LaYbO3 (Pnma): theory against experiment

Static dielectric constant
- experiment: 26 (polycrystal, 97% dense, 295 K, microwave)
- calculated, r²SCAN and HSE06: 29.6